When Ru2NbVO8 [Immm] is calculated with r2SCAN (remark: doubtful), the volume is 11 Å³/atom. When the (110) surface plane of Ni3Sn4 [C2/m] (11.4 Å film) is calculated with PBEsol, the density of states within about 0.2 eV of the Fermi level is 0.602 states/eV per atom. We ran PBE on the (110) surface plane of zinc-blende aluminium antimonide (13.2 Å film) and found that its mean distance to the nearest neighbour is 2.686 Å, its distance between the film's outermost nuclei is 11.56 Å and its shortest distance between two atoms is 2.668 Å. When the (110) surface of WFe2Al [Fm-3m] (6.2 Å film) is calculated with r2SCAN (remark: not the ground state; doubtful), the work function is 4.7 eV. When a 2D sheet of GaTeCl [Pnnm] (3 layers) is calculated with PBE+D3(BJ), the electron affinity is 4.3 eV. We ran r2SCAN on the (11-20) surface plane of In2GaSb3 [P3m1] (9.0 Å film) and found that its calculated smallest direct gap is 1.161 eV. When Fe2CoNi [Pmmm] is calculated with SevenNet-l3i5 (machine-learned potential) (remark: without LO-TO splitting), the top optical phonon is 228 cm-1. When the (11-20) surface of AlBN2 [P3m1] (7.1 Å film) is calculated with r2SCAN+rVV10, the electron affinity is 2.3 eV. When the (010) surface plane of tantalum(V) oxide (Ta2O5) [Cmmm] (13.0 Å film) is calculated with vdW-DF, the ionization energy is 5.6 eV. When thortveitite-type scandium pyrosilicate is calculated with MACE-MPA-0 (machine-learned potential), the volume is 12 Å³/atom. In experiments on it, the volume is 11.47 Å³/atom (diffraction). We ran PBE on ordered Sn0.0625Si0.4375Ge0.5 [F-43m] and found that its mean electron mass is 0.18 m_e. We ran Stillinger-Weber (force field) on Cd8Te3SSe4 [R3m] and found that its elastic constant C44 is 24.68 GPa, its highest zone-centre vibration of the computed cell is 333.7 cm⁻¹, its energy of mixing from Cd2SSe and Cd2TeSe in the R3m structure is 7.207 meV/atom, its Poisson's ratio (Hill average) is 0.273, its longitudinal speed of sound in a polycrystal is 3.835 km/s and its transverse speed of sound in a polycrystal is 2.142 km/s. When AuI [P42/ncm] is calculated with r2SCAN+rVV10, the calculated smallest direct gap is 1.864 eV. We ran PBE on MnFe2Pt3Ni6 [Pmm2] and found that its density of states within about 0.4 eV of the Fermi level is 0.824 states/eV per atom, its spin polarisation near the Fermi level is -32.18 % and its largest spin moment on one atom is 3.430 μB. When a neutral O interstitial in Hf2CSn MAX phase [P63/mmc] (32-atom cell) is calculated with PW91, the density of states within about 0.4 eV of the Fermi level is 0.347 states/eV per atom. When a Cd_Sn center (site 4 of 4) in Ag5CuSn2 [Pm] (25% Cd) is calculated with r2SCAN, the lattice constant a is 7.811 Å, the lattice constant b is 4.723 Å, the lattice constant c is 7.824 Å, the mean distance from the doped site to its 12 nearest neighbours is 2.940 Å and the change in volume per atom is -1.337 %. We ran r2SCAN on the (001) surface of PtSn4 [Ccce] (12.8 Å film) and found that its mean distance to the nearest neighbour is 2.706 Å, its distance between the film's outermost nuclei is 11.64 Å and its shortest distance between two atoms is 2.649 Å. When the (010) surface plane of ordered W0.5Mo0.5Ge0.5Si1.5 [Amm2] (6.9 Å film) is calculated with PET-MAD-S 1.6 (machine-learned potential), the surface energy is 2.0 J/m2. When YVAs4 [Pmn21] is calculated with LDA, the volume is 18 Å³/atom. When a v_Se^0 center (next to 1 Bi and 5 Sb) in BiSb3Se2Te4 [P1] (30-atom cell, from the pure elements) is calculated with PET-OMat-S+D3(BJ) (machine-learned potential), the defect formation energy is 2.0 eV. When the (111) surface plane of Co3Cu [Pm-3m] (4.1 Å film) is calculated with EAM (force field), the surface energy is 1.8 J/m2. We ran r2SCAN on a sheet of tetradymite-type Bi2Te2Se [R-3m] (3 layers) and found that its ionization energy is 5.3 eV. We ran PBEsol on Sn substituting for In in CsAg2In2As3 [P-4m2] (under -0.75% of biaxial strain in the (001) plane, 25% Sn) and found that its calculated gap between filled and empty levels is 0.000 eV. We ran PET-OMAD-S (machine-learned potential) on C54 TiSi2 [Fddd] and found that its energy of formation is -0.7 eV/atom. Measurements on it find a formation enthalpy of -42.9 kcal/mol (orthorhombic).